Simulation summary

Zr2TiSiO8 (I-4m2, No. 119) was studied in DFT (PBEsol) (remark: doubtful), where its me* equals 1.59 m0. Ag2Bi2SO3 (Imm2, No. 44) was studied in MACE-MPA-0+D3(BJ) (machine-learned potential), where its average volume per atom equals 18 Å³ per atom. BaSrZr2O6 (P4/mmm, No. 123) was studied in DFT (PBEsol), where its formation enthalpy equals -3.4 eV/atom. Within DFT-LDA, CsO (Immm) is found to have an average volume per atom of 24 Å³ per atom. Experiment gives CsO (Immm) a volume of 26.11 Å³/atom (diffraction). Within DFT (PBEsol), an isolated sheet of MoSSe (remark: doubtful) is found to have an electron affinity χ of 4.3 eV. HgFeAl4Se8 (F-43m, No. 216) (+2.25% biaxial strain parallel to (001)) was studied in r2SCAN meta-GGA, where its total magnetic moment per atom equals 0.3 μB per atom. HfTiSe4 (P-3m1, No. 164) was studied in PBE+D3(BJ), where its lowest ω_opt(Γ) (< 0 if imaginary) equals 30.18 1/cm. Within DFT-LDA, Mn2AsCl (P4mm) (+4.5% shear strain between [110] and [001]) is found to have a density of states within about 0.4 eV of the Fermi energy of 0.273 states/eV per atom and a maximum local spin moment of 3.918 μB. Within DFT (PBEsol), BaCaTi2O6 (I-42m, No. 121) (under biaxial strain of +3.6% in the (100) plane, other dimensions fixed) (remark: doubtful) is found to have an elastic strain energy of 38.70 meV per atom. Within r2SCAN meta-GGA, AgCuAl2 (Imm2, No. 44) (cell parameters taken from NiCuAl2) is found to have a density of states within about 0.2 eV of the Fermi energy of 0.204 states/eV per atom and a mean carrier speed at the Fermi energy of 8.657 10⁵ m/s. ZnGe3O7 (C2, No. 5) was studied in r2SCAN meta-GGA, where its formation enthalpy equals -1.8 eV/atom. Within SevenNet-0 (machine-learned potential), ZrPtSi (P4/nmm, No. 129) is found to have a relative energy E_rel (reference: F-43m ordering) of 269.3 meV per atom. Tl2ZnBr4 (P21, No. 4) was studied in PET-OMat-S (machine-learned potential) (remark: without LO-TO splitting), where its highest Γ-point phonon frequency equals 206 1/cm. Within PET-OMat-S (machine-learned potential), Hf3WSi8 (Amm2, No. 38) is found to have a formation enthalpy of -0.4 eV/atom. PtAu (P-6m2, No. 187) was studied in r2SCAN meta-GGA, where its density of states within about 0.2 eV of the Fermi energy equals 0.467 states/eV per atom and its mean carrier speed at the Fermi energy equals 7.930 10⁵ m/s. tetragonal zirconium oxide sulfide (+2% biaxial strain parallel to (001)) was studied in DFT (PBE), where its a-axis lattice constant equals 3.683 Å, its lattice parameter c equals 6.296 Å, its calculated density equals 5.416 g/cm3, its average nearest-neighbor distance equals 2.382 Å, its minimum first-shell coordination distance d_min of O equals 2.216 Å and its maximum first-shell O–neighbour separation r_max equals 2.216 Å. In experiments on unstrained ZrOS (phase not stated), the density is 4.87 g/cm³. GeSi2 (Cm, No. 8) (uniaxially strained by +1.5% along [001], zero transverse strain) was studied in PET-OMat-S (machine-learned potential), where its elastic strain energy equals 2.105 meV per atom and its σ_uniaxial (tensile > 0) equals 2.103 GPa. Within r2SCAN meta-GGA, MgLa2O4 (I4/mmm) (+0.8% biaxial strain in the (001) plane) (remark: doubtful) is found to have an orientationally averaged effective hole mass (harmonic average) of 1.818 m0. Li7Au2N3 (R-3m, No. 166) was studied in DFT (PBE), where its G_Hill equals 38.57 GPa, its E_VRH equals 96.97 GPa, its second-order elastic constant C11 equals 106.6 GPa, its second-order elastic constant C12 equals 29.77 GPa and its second-order elastic constant C13 equals 25.03 GPa. Within DFT-LDA, WReS3Te (P3m1, No. 156) (remark: doubtful: it includes the strain energy of another functional's geometry) is found to have a formation enthalpy of -0.6 eV/atom. ZrS (P4/nmm) was studied in DFT (PBEsol), where its average volume per atom equals 17 Å³ per atom. Experimentally, ZrS (P4/nmm) has a volume of 19.88 Å³/atom (diffraction). Cu3PSe4 (copper selenophosphate) (Pmn21, No. 31) (+0.5% biaxial strain parallel to (100)) was studied in HSEsol, where its computed energy band gap equals 1.0 eV. As measured, unstrained Cu3PSe4 (Pmn21) has a band gap of 1.4 eV (powder, 295 K, diffuse reflectance). Within MACE-MPA-0 (machine-learned potential), MgZnO2 (Cm) (at 6 GPa) is found to have a lowest ω_opt(Γ) (< 0 if imaginary) of 106.1 1/cm. Within DFT (PBEsol), RuCo3Si8 (C2/m, No. 12) (under an applied pressure of 4.5 GPa) is found to have a maximum first-shell Co–neighbour separation r_max of 2.315 Å and a change in cell volume of -2.156 %.